formula, space group, system, theory, remark, result, observed
SrCaMg2Zn2Ge4, C222, -, GGA-PBEsol, -, formation energy -0.41 eV/atom, -
Pd4Ag5, I4/mmm, "Cd substituting for Ag (next to 6 Ag and 6 Pd), 1 in 15", HISS, doubtful, density of states within about 0.4 eV of the Fermi level 0.186 states/eV per atom, -
hexagonal Pt₅Co, P6̄2m, "gold dopant on a platinum site (AuPt) (next to 2 Co and 10 Pt), 1 out of 30", GGA-PBEsol, -, substitution energy 0.46 eV, -
monoclinic Nb₃Ti₄, P2₁/m, "neutral niobium monovacancy (VNb) (site 2 of 3), periodic cell with 28 atoms", HSEsol, -, density of states within about 0.4 eV of the Fermi level 1.026 states/eV per atom, -
orthorhombic Ga₂Pd₂GdSi, Cmmm, -, GGA-PBEsol, -, bulk modulus 131 GPa, -
orthorhombic MgB₂C₂, Pnnm, "(001) slab, d_slab = 6.9 Å", r²SCAN+D3(BJ), -, ionization energy 5.15 eV, -
monoclinic Mo₂V, P2₁/m, -, GGA-PBEsol, -, bulk modulus 255 GPa, -
delafossite CuAlO2, R-3m, "Bi substituting for Cu, 1 in 13", r²SCAN, -, substitution energy 1.95 eV, -
rhombohedral silicon phosphide (SiP), R3̄m, "two-dimensional (2D) nanosheet, 3-layer-thick film", HISS, -, calculated smallest direct gap 3.045 eV, bulk SiP (Cmc21): band gap = 1.71 eV
orthorhombic Mo₂WTa₃, Cmmm, "(100) slab, d_slab = 11.5 Å", HSEsol+SOC, -, work function 4.98 eV, -
tetragonal PdFe₄Hf₅, P4/mmm, "(101) slab, d_slab = 9.1 Å", r²SCAN, -, mean distance to the nearest neighbour 2.578 Å; distance between the film's outermost nuclei 8.098 Å; shortest distance between two atoms 2.442 Å, -
orthorhombic MoTi₃Si₄, Pmmm, "neutral carbon at an interstitial site (Cᵢ), periodic cell with 32 atoms", GGA-PBEsol, -, density of states within about 0.4 eV of the Fermi level 0.609 states/eV per atom, -